Simulation summary

rhombohedral Rh2Ge3Te3 [R-3] | r²SCAN+rVV10 | bulk modulus B_0 100 GPa
AgBO2 [Cc], (100) surface | r²SCAN | surface energy 0.4 J/m^2
tetragonal Na2Ir2O7 [I41md] | r²SCAN | modulus of elasticity in shear 69 GPa | Young's modulus (Y) 179 GPa
tetragonal Al4SnSb2Te [I-4], H at an interstitial site | the study of a defect (r²SCAN+rVV10, against HSE06's band edges) | E_f(defect) at E_F = (E_V + E_C)/2 for the most favorable chemical potentials 1.22 eV
trigonal Hg3WO5 [P3] | r²SCAN | average volume per atom 17 Å^3/atom
YScS3 [Cmcm], (021) surface | r²SCAN | surface energy 0.7 J/m^2
tetragonal Be5Al6Ge5As16 [P-4] | HSE | heat of formation -0.4 eV/atom
RbTaMoSe2S2 [Pmm2] | r²SCAN+rVV10 | modulus of elasticity in shear 28 GPa | Young's modulus (Y) 70 GPa
triclinic Cu2InAlSe2S2 [P1] | r²SCAN | average volume per atom 21 Å^3/atom
triclinic Nb4Sb3Se4S4 [P-1] | r²SCAN+rVV10 | bulk modulus B_0 35 GPa
monoclinic Ca2P2O7·H2O [P21/c] | HSE | calculated E_gap 7.2 eV
Li3NbS4 [I41/amd] | r²SCAN+rVV10 | magnetic moment 0.0 μB per atom
monoclinic MnIn17Ga18As35Se [Pm] | r²SCAN+rVV10 | average volume per atom 25 Å^3/atom
tetragonal Ag2BeSnTe4 [I-42m] | r²SCAN+rVV10 | calculated density 5.93 g cm⁻³ | energy above the convex hull of competing phases 57 meV/atom | cohesive energy of the solid 3.12 eV/atom
hexagonal CoIr4 [P63/mmc] | r²SCAN | maximum local magnetic moment 2.05 μB | saturation magnetisation μ_0M_s 0.37 T | magnitude of the spin polarization at the Fermi level 14 % | min(E_non-FM) − E_FM 5 meV per magnetic atom
(01-15) rhombohedral SrScZr2N4 surface [R-3m] | r²SCAN | surface energy 1.5 J/m^2
monoclinic KCuPtS3 [C2/m] | r²SCAN | calculated density 5.14 g cm⁻³ | energy above the convex hull of competing phases 34 meV/atom | cohesive energy of the solid 3.89 eV/atom
tetragonal PtCdZn2 [I4/mmm] | r²SCAN | magnetic moment 0.0 μB per atom
trigonal tungsten sulfoselenide [P-3m1] | HSE | calculated E_gap 1.4 eV; vs observed: WSeS (P3m1): optical gap = 1.84 eV (film, 1 layer, photoluminescence band centre)
Cs3Sc8S12 [P2/m] | r²SCAN | heat of formation -2.1 eV/atom
tetragonal Fe5Sb2Te2 [P42/m] | r²SCAN | calculated density 7.36 g cm⁻³ | energy above the convex hull of competing phases 74 meV/atom | cohesive energy of the solid 3.65 eV/atom | total density of states (TDOS) at E_F 0.48 per eV per atom
monoclinic BaCa7Mn15BeP16 [Cm] | r²SCAN (remark: the magnetic order is undecided) | maximum local magnetic moment 3.93 μB | saturation magnetisation μ_0M_s 0.07 T | min(E_non-FM) − E_FM -383 meV per magnetic atom
Ir2B [P21/m], (100) surface | r²SCAN | surface energy 2.3 J/m^2
monoclinic MnTi3O8 [C2/m] | HSE | calculated smallest valence-to-conduction band separation at the same k-point 3.47 eV | calculated density 3.67 g cm⁻³ | energy above the convex hull of competing phases 52 meV/atom
Ag2ZnGeSe4 [I-42m] | HSE | calculated E_gap 0.8 eV
trigonal BiHfTaO6 [P312] | HSE | calculated smallest valence-to-conduction band separation at the same k-point 4.13 eV | calculated band gap including spin-orbit coupling 2.79 eV
(11-24) hexagonal YRh3 surface [P63/mmc] | r²SCAN | E_vac − E_F 4.1 eV
half-Heusler LuPtSb [F-43m] | HSE | calculated smallest valence-to-conduction band separation at the same k-point 0.42 eV | calculated band gap including spin-orbit coupling 0.21 eV
rhombohedral K3NaCaCl6 [R-3c] | r²SCAN | bulk modulus B_0 19 GPa
Sc5Bi4Te [I4/m], (001) surface | r²SCAN+rVV10 | E_vac − E_F 3.9 eV
orthorhombic magnesium selenide [Cmc21] | r²SCAN | magnetic moment 0.0 μB per atom
orthorhombic LiTi2N3 [Fddd] | r²SCAN | modulus of elasticity in shear 154 GPa | Young's modulus (Y) 366 GPa